Calculated properties

When MgZnGe (space group F$\bar{4}$3m) is calculated with HSE (remark: without LO-TO splitting), the highest Γ-point phonon frequency is 228 cm-1.
We ran GGA-PBEsol on ordered Cs$_{0.5}$K$_{0.5}$F (space group R$\bar{3}$m) (remark: without LO-TO splitting) and found that its highest Γ-point phonon frequency is 242 cm-1.
We ran HSE on Hf4AgCu (space group P4/mmm) and found that its lowest zone-center optical phonon frequency (negative if imaginary) is 54.26 cm-1.
We ran HSE on Ga$_2$Se$_2$Te (space group I4$_1$md) (uniaxial [001] strain of +1%) and found that its theoretical band-gap energy is 2.62 eV.
When Pb$_3$ZnSeTe$_3$ (space group Amm2) is calculated with r²SCAN, the formation energy is -0.48 eV per atom.
We ran MN12-SX on GaBP$_2$ (space group P$\bar{4}$m2) (uniaxial [001] strain of -0.5%) and found that its theoretical direct gap E$_g$,dir is 1.459 eV.
We ran GW (G0W0@r2SCAN) on Hg$_2$Cd$_2$S$_3$Se (space group P3m1) and found that its theoretical band-gap energy is 0.70 eV.
We ran RS-DDH on CsAcSSe (space group R3m) and found that its theoretical band-gap energy is 4.13 eV.
When Sr$_3$STe$_2$ (space group I4/mmm) is calculated with GGA-PBEsol, the formation energy is -1.83 eV per atom.
When Cd2Hg2ZnS5 (space group I-4m2) is calculated with r2SCAN+rVV10, the theoretical direct gap E$_g$,dir is 0.867 eV.
When CdGeN2 (space group I-42d) is calculated with GGA-PBEsol (remark: without LO-TO splitting), the highest Γ-point phonon frequency is 759 cm-1.
When K3In2Br5 (space group I4/mmm) is calculated with r2SCAN+SOC, the formation energy is -1.57 eV per atom.
We ran GGA-PBEsol on Cs2Cd2SSe2 (space group C2/m) (-2% biaxial strain in the (100) plane) (remark: without LO-TO splitting) and found that its highest Γ-point phonon frequency is 336 cm-1.
When alpha-Ti (space group P6$_3$/mmc) (biaxially strained by +2.4% in the (10$\bar{1}$0) plane) is calculated with GFN1-xTB (tight binding), the lowest zone-center optical phonon frequency (negative if imaginary) is 145.3 cm-1.
We ran HSE on NbWVC$_3$ (space group Cm) and found that its theoretical band-gap energy is 0.00 eV.
We ran GGA-PBEsol on Sc$_2$HfLi (space group P4/mmm) and found that its formation energy is 0.07 eV per atom.
When Al$_3$P$_2$As (space group Cm) is calculated with r²SCAN, the theoretical direct gap E$_g$,dir is 1.945 eV.
We ran HSE on Ru2CdAl3 (space group Cmmm) and found that its density of electronic states g(E) within roughly 0.2 eV on either side of the Fermi level is 0.255 states/eV per atom.
We ran BEEF-vdW on SrCu (space group Cmcm) and found that its V/N is 29.4 Å3/atom.
We ran HSE on SrNbNO$_2$ (space group P4mm) (+3% shear, axes [100] and [001]) and found that its theoretical direct gap E$_g$,dir is 3.359 eV. In experiments on unstrained SrNbNO2 (perovskite, I4/mcm), the band gap is 1.8 eV (powder, UV-vis diffuse reflectance spectroscopy).
We ran HSE on Ba$_3$SrAsSbBr$_2$ (space group Pm) and found that its mixing energy relative to Sr$_4$AsSbBr$_2$ and Ba$_4$AsSbBr$_2$ in the P2/m structure is 7.251 meV per atom.
We ran GGA-PBEsol on IrRhZnGa (space group F$\bar{4}$3m) (biaxially strained by -1.5% in the (110) plane) and found that its lowest zone-center optical phonon frequency (negative if imaginary) is 159.7 cm-1.
We ran OFR2 on AgAl$_3$ (space group P2/c) and found that its V/N is 16.2 Å3/atom.
We ran SevenNet-l3i5 (machine-learned potential) on TiMoN (space group Imma) (remark: doubtful: it relaxed to a cell whose proportions differ from the given one's by over 8%) and found that its Hill shear modulus is 88.69 GPa, its E$_{VRH}$ is 235.6 GPa, its isotropic Poisson ratio (VRH) is 0.328, its speed of sound (longitudinal, polycrystalline) is 6.941 km/s, its transverse wave speed c$_T$ in a polycrystalline solid is 3.511 km/s and its Debye temperature derived from elastic moduli is 509.9 K.